Task: estimate the MACE-MPA-0 (machine-learned potential) result for the Ni-Au compound Ni3Au in Pm-3m, no. 221.
Answer: volume per atom 12.7 A^3/atom

Task: estimate the MACE-MPA-0 (machine-learned potential) result for ordered Ti0.25Zr0.75O2 in P2/m, no. 10.
Answer: volume per atom 12.7 A^3/atom

Q: What does PBE give for Ta2NbN3 in P-6m2?
A: The volume per atom is 11.0 A^3/atom.

Q: What does PET-OMat-S (machine-learned potential) give for BaHfH6 (barium hafnium hydride) in R-3m, no. 166?
A: The volume per atom is 9.4 A^3/atom.

Q: What does LDA give for TaW2N3 (tantalum tungsten nitride) in P-6m2, no. 187?
A: The volume per atom is 10.1 A^3/atom.

Task: estimate the PBE result for KFe2As2 (potassium iron arsenide) in I4/mmm, no. 139 (-4.5% axial strain in the [110] direction).
Answer: volume per atom 19.5 A^3/atom

Task: estimate the MACE-MPA-0+D3(BJ) (machine-learned potential) result for GePtRuSi in P21, no. 4.
Answer: volume per atom 13.8 A^3/atom

Q: What does LDA give for HFeSe2 in P-1 (at 6 GPa)?
A: The volume per atom is 13.7 A^3/atom.

Task: estimate the MACE-MPA-0 (machine-learned potential) result for LiNaO (lithium sodium oxide) in P4/nmm, no. 129.
Answer: volume per atom 10.5 A^3/atom

Task: estimate the PBE result for D023 MnPd3 in I4/mmm (spins alternating (100) planes).
Answer: volume per atom 15.1 A^3/atom
When MnPd3 (I4/mmm) is measured, the volume is 14.83 Å³/atom (diffraction).

Q: What does MACE-MPA-0 (machine-learned potential) give for Li2O7PbSb2 in I4/mmm, no. 139?
A: The volume per atom is 12.4 A^3/atom.

Task: estimate the SevenNet-l3i5 (machine-learned potential) result for the Ti-Ni-In compound TiNiIn in Amm2, no. 38.
Answer: volume per atom 17.1 A^3/atom

Task: estimate the MACE-MPA-0 (machine-learned potential) result for LaAlO3 (lanthanum aluminum oxide) in P3m1, no. 156.
Answer: volume per atom 12.7 A^3/atom
Experiment gives LaAlO3 (Pm-3m) a volume of 11.08 Å³/atom (diffraction).

Q: What does SevenNet-l3i5 (machine-learned potential) give for NbN (niobium nitride) in I41md, no. 109?
A: The volume per atom is 11.1 A^3/atom.
As measured, NbN (Fm-3m) has a volume of 10.52 Å³/atom (diffraction).

Task: estimate the SevenNet-0 (machine-learned potential) result for InNbO4 in Cmc21.
Answer: volume per atom 13.8 A^3/atom
As measured, InNbO4 (P2/c) has a volume of 11.96 Å³/atom (diffraction).

Q: What does MACE-MPA-0 (machine-learned potential) give for Heusler Co2MnSi in Fm-3m, no. 225?
A: The volume per atom is 11.0 A^3/atom.
Experimentally, it has a volume of 11.09 Å³/atom (diffraction).